First-principles data

Calculations on orthorhombic Sn2Cu3Au3 (Amm2) with PBEsol yield a volume per atom of 16.5 Å³ per atom.
Calculations on rhombohedral InScN2 (R-3m) with MACE-MPA-0 (machine-learned potential) yield a volume per atom of 12.3 Å³ per atom.
Calculations on Tl3I2Br (P-6m2) with MS2 yield a volume per atom of 40.5 Å³ per atom.
With PBEsol, we obtain for Sr3MgFe2O6 (P4/mmm) a volume per atom of 13.2 Å³ per atom.
Calculations on tetragonal Al2LuLaO6 (P4/mmm) (at a pressure of 2.5 GPa) with r2SCAN yield a volume per atom of 10.2 Å³ per atom.
With SevenNet-0 (machine-learned potential), we obtain for Hf2NbTiO8 (P-42m) (+0.75% biaxial strain in the (001) plane) a volume per atom of 11.0 Å³ per atom.
Calculations on rhombohedral Cd7Se2Te5 (R3m) with Stillinger-Weber (force field) yield a volume per atom of 32.1 Å³ per atom.
With PBEsol, we obtain for cubic In2PtLi (Fm-3m) a volume per atom of 17.2 Å³ per atom.
Calculations on tetragonal CdPbS2 (P4/mmm) (at a pressure of 1.5 GPa) with SCAN yield a volume per atom of 22.8 Å³ per atom.
With SevenNet-l3i5 (machine-learned potential), we obtain for TiAl3N4 (Pm-3m) a volume per atom of 8.9 Å³ per atom.
Calculations on orthorhombic GaAlAsBi (I212121) (-1% equibiaxial strain in (001)) with MACE-MPA-0 (machine-learned potential) yield a volume per atom of 27.8 Å³ per atom.
With PBEsol, we obtain for Mn5Si3-type Nb5Si3 a volume per atom of 15.9 Å³ per atom. As measured, Nb5Si3 (I4/mcm) has a volume of 16.03 Å³/atom (diffraction).
With GFN1-xTB (tight binding), we obtain for monoclinic In5NAs4 (Cm) a volume per atom of 24.9 Å³ per atom.
With vdW-DF-C09, we obtain for CuInTe2 (I-42d) a volume per atom of 30.6 Å³ per atom. Measurements on it find a volume of 29.33 Å³/atom (diffraction).
Calculations on LaYAl2O6 (P4/mmm) (at 5 GPa) with PBEsol yield a volume per atom of 10.1 Å³ per atom.
Calculations on hexagonal SiC (P-6m2) with r2SCAN yield a volume per atom of 10.9 Å³ per atom. Experiment gives SiC (R3m) a volume of 10.35 Å³/atom (diffraction).
With vdW-DF-cx, we obtain for cubic K2SeBr6 (Fm-3m) a volume per atom of 31.3 Å³ per atom. Measurements on it find a volume of 30.91 Å³/atom (diffraction).
With PBE+D3(BJ), we obtain for HfSSe (P3m1) (+3% biaxial strain in the (0001) plane) a volume per atom of 23.9 Å³ per atom.
Calculations on Pt3CoGeSi3 (Pm) (at 16 GPa) with PET-OMat-S (machine-learned potential) yield a volume per atom of 13.7 Å³ per atom.
With PET-MAD-S 1.6 (machine-learned potential), we obtain for tetragonal SnCd4SiO8 (I-4) (+0.75% strain applied along the [001] axis) a volume per atom of 14.7 Å³ per atom.
With PET-OMat-S (machine-learned potential), we obtain for RhAl2 (Fm-3m) a volume per atom of 16.9 Å³ per atom.
With r2SCAN, we obtain for rhombohedral Co3IrSi4 (R3) a volume per atom of 11.3 Å³ per atom.
Calculations on OsRh3B8 (Amm2) (-2.4% biaxial strain in the (001) plane) with SevenNet-l3i5 (machine-learned potential) yield a volume per atom of 9.0 Å³ per atom.
Calculations on hexagonal-diamond Ge (P63/mmc) with PET-OMAD-S (machine-learned potential) yield a volume per atom of 22.8 Å³ per atom. In experiments on Ge (Fd-3m), the volume is 22.63 Å³/atom (298 K, diffraction).
With GFN1-xTB (tight binding), we obtain for rock-salt BP a volume per atom of 10.6 Å³ per atom. When BP (F-43m) is measured, the volume is 11.68 Å³/atom (diffraction).
With PBEsol, we obtain for ilmenite-type MnCoO3 (+0.8% equibiaxial strain in (0001)) (remark: not the ground state) a volume per atom of 9.4 Å³ per atom.
With r2SCAN, we obtain for monoclinic PbCu2O2 (C2/c) (-1.5% equibiaxial strain in (010)) a volume per atom of 14.9 Å³ per atom. Experimentally, unstrained PbCu2O2 (C2/c) has a volume of 15.08 Å³/atom (diffraction).
Calculations on trigonal AlIn2PSb2 (P3m1) with PET-OMAD-S (machine-learned potential) yield a volume per atom of 29.5 Å³ per atom.
Calculations on trigonal TaHfC (P3m1) with SevenNet-l3i5 (machine-learned potential) yield a volume per atom of 15.2 Å³ per atom.
Calculations on hexagonal GaTe with PBE+D4 yield a volume per atom of 29.5 Å³ per atom. Experimentally, GaTe (C2/m) has a volume of 29.94 Å³/atom (diffraction).
Calculations on trigonal SnZrHfS6 (P3m1) (at a pressure of 2 GPa) with PBE yield a volume per atom of 21.2 Å³ per atom.
Calculations on rhombohedral Ag3SBr (R3) with r2SCAN yield a volume per atom of 22.4 Å³ per atom.